formula & symmetry & system & method & remark & result & lab value \\
\hline
SrMg$_2$ & Fd$\bar{3}$m & - & PET-OMAD-S (machine-learned potential) & - & E$_{form}$ -0.10 eV per atom & SrMg2 (MgZn2 type (C14), P63/mmc): formation enthalpy = -21.3 kJ/mol, or -0.0737 eV/atom (298 K) \\
TiGe & F$\bar{4}$3m & - & vdW-DF-cx & - & calculated direct gap E$_g$,dir 0.241 eV & - \\
VCo2Sn & Fm-3m & - & DFT (PBE) & - & DOS near E$_F$ (about ±0.2 eV) 0.915 states/eV per atom; average electron speed at the Fermi level 1.668 10⁵ m/s; spin polarization near the Fermi level 89.56 %; largest single-site spin moment (m$_{max}$) 1.047 μ_B & - \\
In$_2$AlSb$_3$ & P3m1 & - & PET-OMAD-S (machine-learned potential) & - & Voigt–Reuss–Hill shear modulus 23.72 GPa; Hill Young's modulus E$_H$ 60.69 GPa; single-crystal elastic constant C11 81.52 GPa; single-crystal elastic constant C12 29.10 GPa; single-crystal elastic constant C13 25.93 GPa; single-crystal elastic constant C33 87.76 GPa & - \\
HfTiO4 & P21/m & +1.2% biaxial strain in the (010) plane & DFT (PBE) & doubtful & direction-averaged hole mass m$_h$ (harmonic mean) 1.874 m_e & - \\
Eu$_5$Ga$_2$B$_8$ & P4/mbm & - & PBE+U & - & largest single-site spin moment (m$_{max}$) 6.800 μ_B & - \\
Si5Ge3 & P-43m & - & DFT (r2SCAN) & - & average volume per atom 21.0 Å³/atom & - \\
TaNb$_3$Co$_{12}$ & Pmm2 & [010] axis strained uniaxially by -2.4% & DFT (PBEsol) & - & unit-cell parameter a 4.122 Å; lattice constant b 4.985 Å; lattice parameter c 8.921 Å; density 10.57 g cm⁻³; mean distance to the closest neighbouring atom 2.423 Å; minimum first-shell coordination distance d$_{min}$ of Ta 2.494 Å & - \\
MgO & Pm-3n & -2% biaxial strain in the (001) plane & PBE0 & - & calculated electronic band gap 5.10 eV & unstrained MgO (Fm-3m): band gap = 8.0 eV (probably optical gap) \\
Be$_2$Pd$_3$ & Fmmm & - & PET-OMAD-S (machine-learned potential) & - & Θ$_D$ (elastic) 416.7 K & - \\
Zr$_3$Ta$_2$Si$_3$ & P6$_3$/mcm & - & DFT (PBEsol) & - & DOS near E$_F$ (about ±0.4 eV) 0.552 states/eV per atom & - \\
PtNi$_3$Si$_4$ & Amm2 & - & DFT (PBE) & doubtful: it includes the strain energy of another functional's geometry & E$_{form}$ -0.46 eV per atom & - \\
BaTi$_2$O$_5$ & C2/m & biaxially strained by -1.5% in the (001) plane & SevenNet-0 (machine-learned potential) & - & average volume per atom 13.0 Å³/atom & unstrained BaTi2O5 (C2/m): volume = 12.68 Å³/atom (diffraction) \\
GeHf$_2$O$_6$ & C222 & biaxially strained by +1% in the (100) plane & hybrid DFT (HSE06) & - & calculated direct gap E$_g$,dir 5.956 eV & - \\
BaNiF4 & Cmc21 & - & PET-OMat-S (machine-learned potential) & - & average volume per atom 15.3 Å³/atom & volume = 14.59 Å³/atom (296 K, diffraction) \\
HfZr$_3$O$_8$ & P$\bar{4}$m2 & - & HSE06@PBE & - & calculated electronic band gap 6.17 eV & - \\
Nb8Ni2SnSi & P422 & - & DFT (PBEsol) & - & calculated electronic band gap 0.00 eV & - \\
HfZrSi$_2$O$_8$ & I$\bar{4}$ & - & DFT (PBEsol) & - & density 6.481 g cm⁻³; mean distance to the closest neighbouring atom 1.739 Å; unit-cell parameter a 4.726 Å; lattice parameter c 10.41 Å; mean distance between the silicon site and the 4 closest atoms 1.660 Å & - \\
CuCoNi & I4mm & - & EAM (force field) & - & bulk elastic modulus 157 GPa & - \\
Si$_7$Ge$_4$Sn$_3$ & Cm & - & optB88-vdW & - & average volume per atom 24.6 Å³/atom & - \\
BaSrGa$_2$As$_2$ & Pm & - & DFT (PBEsol) & - & average volume per atom 26.7 Å³/atom & - \\
MoSeTe & P6$_3$mc & under an applied pressure of 8 GPa & HSE06@PBE & - & calculated direct gap E$_g$,dir 1.641 eV & - \\
NbWSe$_3$S & - & freestanding sheet, both in-plane lattice constants changed by +1.6% & DFT (PBEsol) & - & mean distance to the closest neighbouring atom 2.489 Å; height difference Δz between the highest and lowest atoms 3.364 Å; minimum first-shell coordination distance d$_{min}$ of S 2.413 Å; longest S–neighbour distance in the first coordination sphere 2.462 Å & - \\
ScAlO$_3$ & C2/m & biaxially strained by -0.75% in the (001) plane & DFT (r2SCAN) & - & calculated direct gap E$_g$,dir 4.633 eV & - \\
Bi$_3$InSeTe$_5$ & Cm & - & PET-OMAD-S (machine-learned potential) & without LO-TO splitting & highest phonon wavenumber at q = 0 (without LO–TO splitting) 148 cm-1 & - \\
GeSi$_3$O$_8$ & P2/m & biaxially strained by +2% in the (001) plane & HSE06@PBE & - & calculated direct gap E$_g$,dir 5.112 eV & - \\
Co$_2$P$_2$S$_3$Se$_3$ & R3 & - & r2SCAN+rVV10 & - & average volume per atom 19.0 Å³/atom & - \\
WTiCN & R3m & - & PET-OMat-S (machine-learned potential) & - & Voigt–Reuss–Hill shear modulus 141.2 GPa; Hill Young's modulus E$_H$ 365.1 GPa; single-crystal elastic constant C11 483.2 GPa; single-crystal elastic constant C12 197.1 GPa; single-crystal elastic constant C13 201.2 GPa; single-crystal elastic constant C33 478.6 GPa & - \\
Ga$_6$P$_5$As & P3m1 & biaxially strained by +2% in the (0001) plane & PBE+D3 & - & calculated direct gap E$_g$,dir 0.721 eV & - \\
NbS$_2$ & - & freestanding sheet, at the lattice parameters of MoS$_2$ & DFT (PBEsol) & - & mean distance to the closest neighbouring atom 2.427 Å; height difference Δz between the highest and lowest atoms 3.227 Å; mean distance between the niobium site and the 6 closest atoms 2.427 Å & - \\
In3GaSe4 & P3m1 & - & r2SCAN+D4 & - & calculated electronic band gap 0.77 eV & - \\
Ba$_2$PbSnO$_6$ & P4/mmm & biaxially strained by -1% in the (001) plane & DFT (PBE) & doubtful & DOS near E$_F$ (about ±0.2 eV) 0.044 states/eV per atom & - \\